Calculated properties

When InCu$_{2}$BSe$_{4}$ (I$\bar{4}$) is calculated with PBEsol, the volume is 20.2 Å³ per atom. When intermetallic TiZn$_{3}$ (P4/mmm) is calculated with PBEsol, the volume is 14.3 Å³ per atom. In experiments on TiZn3 (Pm-3m), the volume is 15.20 Å³/atom (diffraction).